Computed values

| Crystal | Space group | Method | Formation energy [eV per atom] | lab value |
|---|---|---|---|---|
| Hg3Al2C | P63/mmc | r2SCAN | 0.04 | - |
| Ta7Nb6Te26 | R-3c, rhombohedral | r²SCAN+D4 | -0.45 | - |
| Rb2CdO2 | Pbcn | r²SCAN+rVV10 | -1.29 | - |
| Cs3CuMgSF4 | P21/m | r2SCAN | -2.54 | - |
| SrIn2P2 | P63/mmc, hexagonal | r²SCAN+rVV10 | -0.78 | - |
| Hf2Mo2SiO12 | Pbcn, orthorhombic | r2SCAN | -2.84 | - |
| MgMoB4 | Pbam, orthorhombic | r2SCAN | -0.20 | - |
| Li2Ga2W3TeO16 | P2, monoclinic | r2SCAN | -2.09 | - |
| CsCl-type IrGa | - | r2SCAN | -0.43 | formation enthalpy -86.6 kJ/mol (give or take 0.019, by direct synthesis calorimetry) |
| bismuth scandate | Pnma, orthorhombic | r2SCAN | -2.53 | - |
| CaTh(AsO4)2 | I-4m2, tetragonal | r2SCAN | -2.54 | - |
| MgTaON | P63mc, hexagonal | r2SCAN | -1.95 | - |